Relaxed structures from a DFT study of interstitial As in GeTe (R3m)

They can include metastable forms and reference structures, such as a clean host or a free molecule. Learned potentials proposed many of the starting structures, and made any amorphous part.

A periodic cell (AsGe25Te25, charge +1), relaxed in r2SCAN+rVV10:
51
Lattice="0 0 -10.8076 10.4285 6.0209 -3.6025 0 -12.0418 -3.6025" pbc="T T T"
Te 10.403 -3.657 -16.538
Te 8.403 -7.184 -15.614
Ge 10.403 -1.255 -14.51
Ge 8.306 -4.686 -14.336
Te 2.068 -5.998 -12.985
Te 4.238 -2.38 -12.975
Te 6.286 1.256 -13.01
Te 4.057 -9.698 -12.891
Te 6.239 -6.012 -12.865
Te 8.389 -2.265 -12.877
Ge 4.109 -7.277 -11.006
Ge 1.984 -3.572 -10.921
Ge 6.199 -3.632 -10.943
Ge 4.116 -0.094 -10.819
Ge 8.321 -0.012 -10.827
Ge 6.184 3.562 -10.842
Te 6.172 -8.474 -9.549
Te 4.151 -4.827 -9.466
Te 8.434 -4.729 -9.473
Te 2.071 -8.383 -9.375
Te 6.27 -1.226 -9.372
Te 0.006 -4.735 -9.349
Te 2.039 -1.202 -9.34
Te 8.335 2.391 -9.273
Te 0.065 -12 -9.247
Ge 0.083 -9.619 -7.385
Ge 6.017 -5.923 -7.441
Ge 6.189 1.165 -7.412
Ge 8.375 4.83 -7.374
Ge 2.096 -6.035 -7.272
Ge 8.337 -2.529 -7.314
Ge 4.152 -2.425 -7.286
Ge 2.098 1.204 -7.279
Ge 10.397 1.151 -7.347
Ge 0.084 -2.519 -7.159
Te 8.328 0.001 -5.857
Te 0.063 -7.178 -5.762
Te 4.23 -7.226 -5.816
Te 6.335 -3.653 -5.759
Te 4.211 -0.025 -5.78
Te 2.233 -3.631 -5.674
Ge 2.154 -1.15 -3.792
Ge 8.328 2.115 -3.8
Ge 4.21 2.421 -3.812
Ge 6.245 -1.207 -3.676
As 8.27 4.742 -3.684
Ge 1.978 -8.448 -3.617
Ge 4.152 -4.844 -3.64
Te 0.131 -2.361 -2.281
Te 2.178 1.258 -2.232
Ge 0.084 0.017 -0.404

A periodic cell (AsGe25Te25, charge +3), relaxed in r2SCAN+rVV10:
51
Lattice="0 0 -10.8076 10.4285 6.0209 -3.6025 0 -12.0418 -3.6025" pbc="T T T"
Ge 10.409 -1.188 -14.482
Ge 8.347 -4.733 -14.368
Te 0.005 -9.686 -13.006
Te 2.088 -5.999 -12.984
Te 4.225 -2.401 -12.968
Te 6.26 1.243 -12.973
Te 6.275 -5.994 -12.901
Te 8.381 -2.294 -12.887
Te 8.271 4.776 -12.127
Ge 4.08 -7.242 -10.957
Ge 1.984 -3.57 -10.958
Ge 6.224 -3.644 -10.941
Ge 4.146 -0.058 -10.853
Ge 8.329 -0.022 -10.848
Ge 6.151 3.545 -10.744
Te 8.419 -4.736 -9.476
Te 2.08 -8.395 -9.389
Te 4.173 -4.815 -9.43
Te 0.01 -4.745 -9.368
Te 2.051 -1.18 -9.403
Te 6.28 -1.218 -9.381
Te 4.064 2.345 -9.288
Te 8.376 2.407 -9.299
Ge 0.027 -9.593 -7.364
Ge 5.972 -5.918 -7.376
Ge 8.335 -2.529 -7.353
Ge 6.2 1.126 -7.357
Ge 8.353 4.818 -7.383
Ge 2.074 -6.042 -7.262
Ge 4.183 -2.442 -7.279
Ge 2.088 1.199 -7.283
Ge 10.389 1.182 -7.337
Ge 0.075 -2.45 -7.169
Te 6.204 3.581 -5.94
Te 0.041 -7.186 -5.76
Te 4.204 -7.248 -5.768
Te 6.326 -3.644 -5.765
Te 4.202 -0.022 -5.785
Te 8.344 -0.004 -5.831
Te 2.206 -3.64 -5.684
Te 0.064 0.033 -5.661
Ge 2.143 -1.209 -3.767
Ge 8.3 2.089 -3.777
As 8.318 4.782 -3.803
Ge 6.236 -1.216 -3.655
Ge 4.21 2.425 -3.735
Ge 2.027 -8.435 -3.648
Ge 4.15 -4.83 -3.649
Te 0.115 -2.384 -2.277
Te 2.141 1.233 -2.214
Ge 0.223 0.116 -0.33

A periodic cell (AsGe25Te25, charge -2, atomic moments summing to 0.5 μB), relaxed in r2SCAN+rVV10 with forces of up to 0.38 eV/Å left:
51
Lattice="0 0 -10.8076 10.4285 6.0209 -3.6025 0 -12.0418 -3.6025" pbc="T T T"
Ge 8.367 -4.763 -14.554
Te 2.068 -6.038 -12.988
Te 6.372 -5.985 -12.976
Te 4.254 -2.332 -12.975
Te 8.49 -2.316 -12.963
Te 0.043 -9.631 -12.819
Te 6.341 1.229 -12.815
Te 8.502 4.79 -12.734
Ge 6.464 -3.5 -11.239
Ge 4.211 -7.473 -11.066
Ge 0.044 -7.194 -11.058
Ge 1.878 -3.432 -11.05
Ge 6.257 3.496 -10.952
Ge 10.365 3.579 -10.954
Ge 8.284 -7.174 -10.918
Ge 4.172 -0.076 -10.906
Ge 10.392 -3.694 -10.836
Ge 8.249 0.018 -10.846
Te 4.185 -4.791 -10.317
Te 2.206 -8.346 -9.275
Te 0.135 -4.755 -9.275
Te 8.337 -4.783 -9.281
Te 6.28 -1.212 -9.289
Te 4.204 2.285 -9.331
Te 0.054 -11.98 -9.212
Te 6.268 -8.367 -9.236
Te 2.144 -1.214 -9.231
Te 8.354 2.401 -9.243
Te 10.356 -1.246 -9.054
As 4.127 -4.872 -7.857
Ge 10.345 1.125 -7.331
Ge 6.196 1.19 -7.348
Ge 6.162 -6.169 -7.159
Ge 1.98 -6.088 -7.231
Ge 8.386 -2.38 -7.237
Ge 2.098 1.207 -7.242
Ge 4.034 -2.468 -7.123
Te 10.34 3.708 -5.745
Te 2.08 -10.828 -5.647
Te 8.366 0.039 -5.606
Te 4.168 -7.299 -5.502
Te 2.026 -3.59 -5.495
Te 6.366 -3.54 -5.509
Te 4.23 0.141 -5.548
Ge 4.184 -4.814 -3.751
Ge 6.314 -1.223 -3.758
Ge 4.112 2.374 -3.771
Ge 1.973 -8.464 -3.738
Ge 1.986 -1.157 -3.74
Ge 10.404 5.981 -3.737
Ge 8.344 2.416 -3.631

A periodic cell (AsGe50Te50, atomic moments summing to 0.6 μB), relaxed in r2SCAN+rVV10:
101
Lattice="10.4285 -6.0209 -7.205 0 12.0418 -7.205 10.4285 6.0209 7.205" pbc="T T T"
Ge 12.46 7.207 -10.891
Ge 10.412 3.572 -10.781
Ge 8.365 7.169 -10.831
Te 10.435 6.097 -9.351
Te 14.558 6.125 -9.442
Te 12.515 2.482 -9.347
Te 6.281 6.097 -9.346
Te 4.191 9.684 -9.338
Te 8.361 9.686 -9.343
Te 12.527 9.686 -9.345
Te 16.698 9.699 -9.344
Te 10.511 -1.138 -9.208
Te 8.356 2.605 -9.198
Ge 10.471 1.118 -7.216
Ge 12.535 4.75 -7.22
Ge 8.364 4.769 -7.217
Ge 6.276 8.419 -7.179
Ge 10.457 8.413 -7.179
Ge 14.663 8.378 -7.202
Ge 8.363 11.976 -7.177
Ge 16.728 11.965 -7.236
Te 8.357 0.017 -5.769
Te 14.664 3.679 -5.788
Te 16.731 7.212 -5.761
Te 10.45 -3.568 -5.74
Te 12.562 0.066 -5.747
Te 6.262 3.673 -5.741
Te 10.453 3.675 -5.744
Te 4.166 7.29 -5.741
Te 8.36 7.332 -5.715
Te 12.554 7.289 -5.739
Te 2.08 10.886 -5.74
Te 6.264 10.912 -5.712
Te 10.449 10.91 -5.714
Te 14.638 10.889 -5.738
Te 18.785 10.864 -5.743
Ge 8.367 2.262 -3.688
Ge 6.249 5.935 -3.691
Ge 10.478 5.936 -3.694
Ge 4.133 9.598 -3.72
Ge 8.359 9.633 -3.748
Ge 12.602 9.595 -3.718
Ge 6.249 13.22 -3.709
Ge 10.477 13.219 -3.705
Ge 14.698 13.227 -3.679
Ge 6.278 -1.268 -3.608
Ge 10.456 -1.262 -3.609
Ge 14.61 -1.226 -3.574
Ge 4.186 2.313 -3.566
Ge 12.541 2.322 -3.573
Ge 16.724 2.374 -3.597
Ge 2.1 5.976 -3.58
Ge 14.624 5.976 -3.586
Ge 16.747 9.598 -3.581
Ge 18.792 5.979 -3.464
Te 8.356 4.767 -2.281
Te 6.202 8.508 -2.275
Te 10.512 8.511 -2.28
Te 12.521 4.869 -2.151
Te 12.584 12.145 -2.236
Te 8.35 12.161 -2.244
Te 6.292 1.241 -2.149
Te 10.434 1.245 -2.146
Te 4.196 4.87 -2.148
Te 14.634 8.501 -2.142
Te 10.443 15.721 -2.138
Te 2.202 1.217 -1.98
Te 14.51 1.218 -1.984
Te 18.778 1.216 -2.037
Te 16.626 4.886 -2.005
Ge 5.989 10.912 -0.346
Ge 10.747 10.908 -0.332
Ge 8.359 6.891 -0.228
Ge 4.104 -0.002 -0.06
Ge 12.621 -0.006 -0.056
Ge 4.208 7.187 -0.057
Ge 12.524 7.196 -0.063
Ge 18.785 3.501 -0.014
Ge 2.101 3.553 -0.02
Ge 6.263 3.567 -0.01
Ge 10.466 3.565 -0.007
Ge 14.62 3.555 -0.02
Ge 16.683 7.138 -0.006
Ge 14.628 10.767 -0.018
Ge 8.365 14.363 -0.041
Ge 12.502 14.398 -0.002
Ge 10.427 17.989 -0.027
Te 8.36 9.67 0.338
Te 6.298 6.121 1.442
Te 10.417 6.122 1.432
Te 12.487 9.699 1.425
Te 10.417 13.233 1.445
Te 4.196 2.48 1.485
Te 8.356 2.489 1.459
Te 12.516 2.477 1.492
Te 16.683 2.45 1.465
Te 14.577 6.088 1.462
As 8.357 9.664 2.806
Ge 8.362 4.764 3.607
Ge 12.551 4.797 3.641
Ge 10.417 8.39 3.603

A periodic cell (AsGe25Te25, charge +3), relaxed in HSE06:
51
Lattice="0 0 -10.8076 10.4285 6.0209 -3.6025 0 -12.0418 -3.6025" pbc="T T T"
Te 10.393 -3.651 -16.609
Te 8.131 -7.174 -16.169
Ge 6.29 -8.399 -14.422
Ge 8.279 -4.75 -14.358
Ge 8.364 1.697 -14.426
Te 2.083 -6.002 -12.96
Te 4.192 -2.377 -12.975
Te 6.232 1.216 -12.97
Te 6.217 -5.992 -12.901
Te 10.413 -5.984 -12.915
Te 8.342 -2.353 -12.91
Te 4.084 -9.662 -12.845
Ge 2.207 -10.741 -10.969
Ge 0.003 -7.299 -10.878
Ge 4.013 -7.101 -10.898
Ge 2.122 -3.562 -10.932
Ge 6.233 -3.596 -10.884
Ge 10.416 -3.586 -10.848
Ge 4.137 -0.006 -10.802
Ge 8.327 -0.027 -10.811
Ge 10.371 3.627 -10.796
Te 6.122 -8.427 -9.428
Te 0.077 -4.845 -9.364
Te 8.341 -4.758 -9.393
Te 2.072 -1.16 -9.403
Te 6.249 -1.187 -9.359
Te 2.059 -8.384 -9.348
Te 4.154 -4.753 -9.349
Te 8.32 2.417 -9.302
Ge 8.584 4.935 -7.555
Ge 4.315 -9.519 -7.429
Ge 8.327 -2.578 -7.364
Ge 6.185 1.189 -7.306
Ge 2.093 -6.04 -7.219
Ge 4.149 -2.412 -7.237
Ge 6.135 -5.946 -7.142
Te 4.155 0.038 -5.762
Te 8.325 0.036 -5.788
Te 2.089 -10.807 -5.746
Te 0.006 -7.208 -5.743
Te 4.127 -7.213 -5.742
Te 2.087 -3.589 -5.722
Te 6.25 -3.547 -5.733
As 8.379 4.062 -4.257
Ge 2.248 -1.127 -3.792
Ge 0.03 -4.826 -3.724
Ge 4.152 -4.806 -3.656
Ge 2.038 -8.448 -3.604
Ge 6.252 -1.257 -3.639
Te 0.189 -2.369 -2.375
Ge 0.278 0.15 -0.321

A periodic cell (AsGe25Te25, charge +2, net moment 1 μB), relaxed in HSE06:
51
Lattice="0 0 -10.8076 10.4285 6.0209 -3.6025 0 -12.0418 -3.6025" pbc="T T T"
Te 10.414 -3.667 -16.591
Ge 10.409 -1.215 -14.485
Ge 8.334 -4.708 -14.341
Te 2.079 -6.006 -12.99
Te 4.228 -2.391 -12.972
Te 6.271 1.251 -13.008
Te 6.269 -6.021 -12.898
Te 8.382 -2.266 -12.878
Te 8.327 4.806 -12.063
Ge 4.109 -7.26 -10.975
Ge 1.978 -3.568 -10.943
Ge 6.23 -3.646 -10.929
Ge 4.13 -0.066 -10.83
Ge 8.327 -0.01 -10.832
Ge 6.146 3.54 -10.788
Te 6.2 -8.458 -9.534
Te 4.164 -4.828 -9.454
Te 8.429 -4.754 -9.471
Te 2.076 -8.391 -9.391
Te 0.003 -4.746 -9.377
Te 2.033 -1.19 -9.386
Te 6.273 -1.217 -9.384
Te 4.05 2.338 -9.286
Te 8.348 2.417 -9.294
Ge 0.05 -9.61 -7.364
Ge 5.993 -5.915 -7.417
Ge 6.199 1.162 -7.372
Ge 8.351 4.817 -7.362
Ge 2.082 -6.036 -7.259
Ge 8.335 -2.539 -7.34
Ge 4.172 -2.438 -7.277
Ge 2.091 1.204 -7.278
Ge 10.4 1.185 -7.332
Ge 0.085 -2.485 -7.146
Te 8.338 -0.005 -5.854
Te 0.043 -7.186 -5.764
Te 4.22 -7.24 -5.808
Te 6.322 -3.648 -5.775
Te 4.201 -0.029 -5.796
Te 2.231 -3.645 -5.675
Te 0.049 0.026 -5.669
Ge 2.144 -1.186 -3.766
Ge 8.31 2.107 -3.802
Ge 4.212 2.423 -3.774
Ge 6.245 -1.21 -3.661
As 8.318 4.78 -3.732
Ge 2.008 -8.447 -3.627
Ge 4.155 -4.833 -3.632
Te 0.105 -2.365 -2.27
Te 2.167 1.248 -2.24
Ge 0.171 0.082 -0.356

A periodic cell (AsGe25Te25, charge +1), relaxed in HSE06 with forces of up to 0.19 eV/Å left:
51
Lattice="0 0 -10.8076 10.4285 6.0209 -3.6025 0 -12.0418 -3.6025" pbc="T T T"
Te 10.343 -3.699 -16.609
As 7.267 -6.478 -15.673
Ge 8.664 -4.636 -14.521
Ge 10.393 -1.263 -14.476
Ge 4.133 -4.846 -14.383
Ge 6.177 -8.361 -14.242
Te 9.134 4.427 -13.312
Te 2.062 -6.036 -12.955
Te 10.414 1.1 -13.038
Te 6.244 1.31 -12.95
Te 4.172 -2.383 -12.947
Te 8.268 -2.306 -12.942
Te 4.072 -9.655 -12.839
Te 6.146 -6.036 -12.684
Ge 2.084 -10.779 -10.898
Ge 4.199 -7.181 -10.887
Ge 8.313 -7.214 -10.868
Ge 2.07 -3.624 -10.899
Ge 10.412 -3.618 -10.923
Ge 4.195 0.019 -10.872
Ge 8.301 0.008 -10.891
Ge 6.201 -3.628 -10.796
Te 2.133 -1.115 -9.468
Te 4.094 -4.773 -9.358
Te 8.322 -4.836 -9.353
Te 6.251 -1.163 -9.379
Te 10.367 -1.2 -9.363
Te 8.333 2.453 -9.356
Te 2.028 -8.443 -9.297
Te 6.265 -8.408 -9.332
Ge 4.167 -9.555 -7.398
Ge 1.967 -6.063 -7.274
Ge 8.256 -2.471 -7.327
Ge 4.091 -2.34 -7.322
Ge 6.233 1.273 -7.277
Ge 0.058 -2.519 -7.219
Ge 6.13 -5.88 -7.037
Te 2.126 -10.774 -5.891
Te 8.364 -0.064 -5.851
Te 3.987 -7.244 -5.763
Te 6.138 -3.386 -5.77
Te 0 -0.034 -5.796
Te 4.126 0.082 -5.809
Te 2.186 -3.637 -5.689
Ge 8.24 2.125 -3.838
Ge 2.122 -8.417 -3.694
Ge 0.009 -4.859 -3.696
Ge 2.107 -1.246 -3.716
Ge 6.188 -1.145 -3.631
Te 0.026 -2.384 -2.232
Ge 0.251 0.129 -0.41

A periodic cell (AsGe25Te25, net moment 1 μB), relaxed in HSE06:
51
Lattice="0 0 -10.8076 10.4285 6.0209 -3.6025 0 -12.0418 -3.6025" pbc="T T T"
Te 10.416 -3.65 -16.559
Ge 10.39 -1.24 -14.513
Ge 8.249 -4.673 -14.36
Te 2.094 -6.017 -13.001
Te 4.236 -2.37 -12.963
Te 6.319 1.277 -12.997
Te 6.247 -6.014 -12.86
Te 8.414 -2.217 -12.852
Te 8.414 4.853 -11.915
Ge 4.106 -7.29 -10.998
Ge 6.156 -3.61 -10.96
Ge 2 -3.566 -10.915
Ge 8.3 -0.004 -10.871
Ge 4.103 -0.079 -10.85
Ge 6.166 3.555 -10.817
Te 4.118 -4.78 -9.479
Te 8.436 -4.757 -9.487
Te 2.103 -8.391 -9.36
Te 0.01 -4.726 -9.37
Te 2.048 -1.201 -9.354
Te 6.271 -1.204 -9.395
Te 8.347 2.391 -9.255
Te 4.074 2.35 -9.242
Ge 6.063 -5.933 -7.479
Ge 0.06 -9.651 -7.401
Ge 10.387 1.108 -7.358
Ge 6.173 1.171 -7.396
Ge 8.351 4.819 -7.366
Ge 2.103 -6.052 -7.255
Ge 8.345 -2.518 -7.314
Ge 4.13 -2.435 -7.308
Ge 2.094 1.205 -7.27
Ge 0.079 -2.57 -7.157
Te 8.353 -0.074 -5.88
Te 6.213 3.583 -5.925
Te 0.071 -7.191 -5.756
Te 4.267 -7.214 -5.795
Te 6.344 -3.656 -5.767
Te 4.218 -0.011 -5.761
Te 2.29 -3.65 -5.648
Te 0.087 0.047 -5.648
Ge 8.328 2.183 -3.875
Ge 2.106 -1.151 -3.8
Ge 4.183 2.408 -3.798
Ge 4.15 -4.861 -3.671
Ge 6.241 -1.182 -3.653
Ge 1.988 -8.46 -3.646
As 8.261 4.761 -3.577
Te 0.102 -2.36 -2.282
Te 2.184 1.256 -2.242
Ge 0.017 0.003 -0.447

A periodic cell (AsGe25Te25, charge -1), relaxed in HSE06 with forces of up to 0.15 eV/Å left:
51
Lattice="0 0 -10.8076 10.4285 6.0209 -3.6025 0 -12.0418 -3.6025" pbc="T T T"
Te 10.421 -3.648 -16.575
Ge 10.369 -1.232 -14.53
Ge 8.208 -4.678 -14.378
Te 2.106 -6.042 -13.016
Te 6.347 1.299 -12.963
Te 4.23 -2.349 -12.942
Te 6.23 -6.015 -12.845
Te 8.419 -2.187 -12.842
Te 8.379 4.836 -11.827
Ge 4.111 -7.313 -11.001
Ge 6.132 -3.605 -10.967
Ge 2.023 -3.574 -10.919
Ge 4.098 -0.07 -10.897
Ge 8.269 0.012 -10.927
Ge 6.122 3.528 -10.797
Te 8.428 -4.76 -9.498
Te 4.094 -4.743 -9.464
Te 0.023 -4.731 -9.371
Te 2.052 -1.196 -9.374
Te 6.258 -1.182 -9.412
Te 2.117 -8.401 -9.331
Te 4.077 2.354 -9.187
Te 8.338 2.38 -9.24
Ge 6.131 -5.947 -7.51
Ge 0.055 -9.664 -7.414
Ge 10.38 1.083 -7.367
Ge 6.159 1.185 -7.397
Ge 8.353 4.819 -7.377
Ge 4.123 -2.463 -7.331
Ge 8.35 -2.497 -7.32
Ge 2.087 1.202 -7.263
Ge 2.113 -6.063 -7.237
Ge 0.052 -2.597 -7.172
Te 8.373 -0.117 -5.865
Te 6.221 3.59 -5.906
Te 4.301 -7.204 -5.757
Te 6.346 -3.642 -5.77
Te 0.084 -7.209 -5.737
Te 4.215 0.006 -5.73
Te 2.315 -3.66 -5.641
Te 0.088 0.047 -5.64
Ge 8.354 2.249 -3.904
Ge 2.093 -1.151 -3.812
Ge 4.176 2.401 -3.831
Ge 1.992 -8.47 -3.69
Ge 4.146 -4.895 -3.727
Ge 6.238 -1.167 -3.636
As 8.298 4.784 -3.507
Te 0.095 -2.366 -2.29
Te 2.189 1.258 -2.254
Ge 0.029 0.013 -0.458

A periodic cell (AsGe25Te25, charge -2, net moment 1 μB), relaxed in HSE06:
51
Lattice="0 0 -10.8076 10.4285 6.0209 -3.6025 0 -12.0418 -3.6025" pbc="T T T"
Te 10.413 -3.635 -16.548
Ge 10.373 -1.242 -14.602
Ge 8.181 -4.646 -14.417
Te 2.1 -6.032 -12.964
Te 4.222 -2.367 -12.906
Te 6.348 1.292 -12.944
Te 6.218 -6.005 -12.811
Te 8.409 -2.201 -12.817
Te 8.42 4.856 -11.817
Ge 4.111 -7.306 -11.024
Ge 2.049 -3.575 -10.961
Ge 6.117 -3.57 -10.986
Ge 8.279 0.016 -11.002
Ge 4.119 -0.106 -10.908
Ge 6.149 3.545 -10.795
Te 8.43 -4.761 -9.479
Te 4.076 -4.747 -9.435
Te 6.261 -1.192 -9.361
Te 2.115 -8.398 -9.311
Te 0.022 -4.745 -9.319
Te 2.06 -1.213 -9.342
Te 4.093 2.36 -9.18
Te 8.341 2.359 -9.206
Ge 6.135 -5.924 -7.503
Ge 0.063 -9.66 -7.43
Ge 8.362 -2.47 -7.361
Ge 4.117 -2.448 -7.399
Ge 10.402 1.055 -7.385
Ge 6.16 1.184 -7.421
Ge 8.34 4.811 -7.389
Ge 2.106 -6.053 -7.282
Ge 2.095 1.205 -7.263
Ge 0.07 -2.64 -7.207
Te 6.226 3.59 -5.9
Te 8.363 -0.128 -5.836
Te 0.067 -7.207 -5.699
Te 4.297 -7.198 -5.741
Te 6.335 -3.636 -5.717
Te 4.218 0.001 -5.71
Te 2.305 -3.665 -5.614
Te 0.11 0.06 -5.616
Ge 10.411 6.006 -4.092
Ge 8.369 2.243 -3.899
Ge 4.159 -4.888 -3.801
Ge 2.096 -1.143 -3.829
Ge 4.151 2.39 -3.844
Ge 1.972 -8.43 -3.704
Ge 6.244 -1.179 -3.681
As 8.27 4.769 -3.485
Te 0.096 -2.368 -2.272
Te 2.191 1.26 -2.232

A periodic cell (AsGe25Te25, charge -3), relaxed in HSE06:
51
Lattice="0 0 -10.8076 10.4285 6.0209 -3.6025 0 -12.0418 -3.6025" pbc="T T T"
Ge 10.327 -1.298 -14.767
Ge 8.136 -4.549 -14.46
Te 0.027 -9.613 -12.879
Te 2.068 -6.043 -12.862
Te 4.255 -2.339 -12.867
Te 6.364 1.286 -12.894
Te 6.236 -5.96 -12.781
Te 8.358 -2.24 -12.742
Te 8.554 4.935 -11.787
Ge 6.099 -3.499 -11.068
Ge 8.213 -0.003 -11.065
Ge 4.108 -7.32 -11.047
Ge 2.057 -3.571 -10.973
Ge 4.134 -0.145 -10.947
Ge 6.238 3.596 -10.796
Te 8.442 -4.769 -9.468
Te 4.06 -4.727 -9.392
Te 2.14 -8.381 -9.283
Te 0.03 -4.748 -9.261
Te 2.122 -1.199 -9.276
Te 6.234 -1.216 -9.261
Te 4.167 2.4 -9.173
Te 8.391 2.352 -9.178
Ge 4.043 -2.457 -7.562
Ge 6.086 -5.923 -7.472
Ge 8.301 4.787 -7.463
Ge 0.056 -9.686 -7.435
Ge 2.136 -6.011 -7.356
Ge 8.368 -2.463 -7.371
Ge 6.146 1.189 -7.444
Ge 0.131 -2.729 -7.253
Ge 2.125 1.222 -7.266
Te 6.255 3.606 -5.884
Te 8.37 -0.149 -5.79
Te 0.106 -7.195 -5.661
Te 4.3 -7.183 -5.686
Te 6.335 -3.628 -5.66
Te 4.244 0.016 -5.682
Te 0.169 0.094 -5.575
Te 2.243 -3.692 -5.538
Ge 10.262 5.92 -4.214
Ge 0.025 -5.018 -3.863
Ge 4.106 -4.934 -3.857
Ge 8.346 2.203 -3.87
Ge 4.089 2.357 -3.917
Ge 6.295 -1.173 -3.755
Ge 2.072 -1.138 -3.834
Ge 1.946 -8.397 -3.743
As 8.17 4.712 -3.424
Te 0.097 -2.354 -2.263
Te 2.197 1.263 -2.179

A periodic cell (AsGe25Te25, charge -5), relaxed in HSE06:
51
Lattice="0 0 -10.8076 10.4285 6.0209 -3.6025 0 -12.0418 -3.6025" pbc="T T T"
Te 10.407 -3.638 -16.461
Ge 10.381 -1.299 -14.723
Ge 8.335 -4.529 -14.593
Te 2.043 -6.091 -12.883
Te 4.236 -2.334 -12.868
Te 10.418 1.275 -12.863
Te 6.27 1.246 -12.831
Te 6.206 -6.026 -12.747
Te 8.329 -2.25 -12.731
Te 8.415 4.856 -11.716
Ge 4.177 -7.264 -11.092
Ge 6.166 -3.498 -11.083
Ge 4.2 -0.021 -11.079
Ge 2.11 -3.562 -10.974
Ge 8.255 0.035 -11.05
Ge 6.116 3.525 -10.784
Te 8.364 -4.793 -9.397
Te 4.08 -4.733 -9.385
Te 2.085 -8.422 -9.26
Te 2.059 -1.219 -9.257
Te 6.178 -1.214 -9.28
Te 4.047 2.331 -9.107
Te 8.317 2.356 -9.141
Ge 6.154 -6 -7.561
Ge 4.071 -2.41 -7.519
Ge 6.229 1.221 -7.486
Ge 0.037 -9.684 -7.446
Ge 2.151 -6.005 -7.389
Ge 0.248 -2.566 -7.389
Ge 8.402 -2.422 -7.37
Ge 8.346 4.812 -7.438
Ge 2.087 1.2 -7.299
Te 8.373 -0.127 -5.783
Te 6.221 3.587 -5.828
Te 0.101 -7.214 -5.662
Te 6.319 -3.667 -5.657
Te 4.183 -0.013 -5.657
Te 4.219 -7.243 -5.628
Te 2.219 -3.711 -5.527
Te 0.064 0.032 -5.509
Ge 10.373 5.984 -4.104
Ge 8.315 2.301 -3.958
Ge 2.085 -8.402 -3.876
Ge 0.059 -4.96 -3.877
Ge 4.154 2.393 -3.894
Ge 4.162 -4.919 -3.844
Ge 2.062 -1.154 -3.844
Ge 6.309 -1.163 -3.787
As 8.261 4.764 -3.413
Te 0.035 -2.409 -2.194
Te 2.201 1.266 -2.206

A periodic cell (AsGe25Te25, charge -4, net moment 1 μB), relaxed in HSE06:
51
Lattice="0 0 -10.8076 10.4285 6.0209 -3.6025 0 -12.0418 -3.6025" pbc="T T T"
Te 10.402 -3.631 -16.451
Ge 10.367 -1.286 -14.73
Ge 8.319 -4.513 -14.602
Te 2.038 -6.079 -12.882
Te 4.242 -2.344 -12.874
Te 10.419 1.269 -12.87
Te 6.29 1.253 -12.848
Te 6.205 -6.029 -12.746
Te 8.336 -2.245 -12.727
Te 8.448 4.871 -11.723
Ge 4.171 -7.279 -11.091
Ge 6.145 -3.495 -11.081
Ge 4.224 -0.065 -11.066
Ge 8.251 0.028 -11.062
Ge 2.102 -3.561 -10.962
Ge 6.161 3.554 -10.739
Te 8.389 -4.788 -9.415
Te 4.07 -4.735 -9.39
Te 2.091 -8.41 -9.264
Te 6.186 -1.226 -9.277
Te 2.06 -1.227 -9.246
Te 4.074 2.347 -9.123
Te 8.313 2.36 -9.143
Ge 0.054 -9.685 -7.454
Ge 6.142 -5.968 -7.547
Ge 4.075 -2.428 -7.526
Ge 6.212 1.223 -7.487
Ge 2.148 -6.003 -7.365
Ge 0.255 -2.59 -7.398
Ge 8.399 -2.431 -7.358
Ge 8.329 4.803 -7.429
Ge 2.11 1.213 -7.27
Te 8.366 -0.136 -5.788
Te 6.204 3.577 -5.821
Te 0.097 -7.203 -5.668
Te 6.315 -3.663 -5.663
Te 4.197 -0.013 -5.661
Te 4.233 -7.227 -5.647
Te 2.23 -3.707 -5.521
Te 0.087 0.044 -5.522
Ge 10.33 5.96 -4.147
Ge 2.061 -8.358 -3.864
Ge 0.05 -4.977 -3.877
Ge 4.156 -4.919 -3.857
Ge 2.07 -1.139 -3.851
Ge 8.336 2.274 -3.945
Ge 4.104 2.366 -3.904
Ge 6.309 -1.166 -3.762
As 8.231 4.747 -3.403
Te 0.051 -2.389 -2.21
Te 2.179 1.254 -2.191

A periodic cell (AsGe25Te25, charge +1, net moment 2 μB), relaxed in HSE06:
51
Lattice="0 0 -10.8076 10.4285 6.0209 -3.6025 0 -12.0418 -3.6025" pbc="T T T"
Te 10.417 -3.668 -16.602
Ge 10.394 -1.202 -14.483
Ge 8.298 -4.707 -14.357
Te 2.088 -6.03 -13.008
Te 4.224 -2.381 -12.973
Te 6.291 1.266 -12.979
Te 6.258 -6.022 -12.883
Te 8.39 -2.237 -12.864
Te 8.329 4.801 -11.959
Ge 4.109 -7.258 -10.973
Ge 2.002 -3.575 -10.94
Ge 6.202 -3.627 -10.943
Ge 4.11 -0.046 -10.866
Ge 8.308 -0.006 -10.867
Ge 6.125 3.53 -10.762
Te 4.134 -4.782 -9.466
Te 8.42 -4.757 -9.492
Te 2.098 -8.4 -9.374
Te 0.007 -4.741 -9.385
Te 2.031 -1.192 -9.397
Te 6.259 -1.203 -9.405
Te 8.346 2.402 -9.277
Te 4.051 2.337 -9.245
Ge 6.047 -5.941 -7.45
Ge 0.035 -9.618 -7.38
Ge 6.202 1.162 -7.369
Ge 8.35 4.818 -7.361
Ge 2.099 -6.051 -7.255
Ge 4.165 -2.45 -7.281
Ge 8.341 -2.511 -7.339
Ge 2.086 1.201 -7.277
Ge 10.395 1.159 -7.34
Ge 0.076 -2.511 -7.15
Te 8.361 -0.059 -5.864
Te 6.213 3.586 -5.921
Te 0.053 -7.2 -5.769
Te 4.249 -7.237 -5.777
Te 6.332 -3.65 -5.783
Te 4.207 -0.012 -5.775
Te 2.263 -3.662 -5.661
Te 0.058 0.028 -5.671
Ge 2.121 -1.189 -3.78
Ge 8.31 2.173 -3.842
Ge 4.201 2.417 -3.771
Ge 2.017 -8.468 -3.663
Ge 4.151 -4.85 -3.663
Ge 6.241 -1.187 -3.655
As 8.335 4.805 -3.633
Te 0.094 -2.375 -2.286
Te 2.17 1.247 -2.253
Ge 0.144 0.079 -0.377
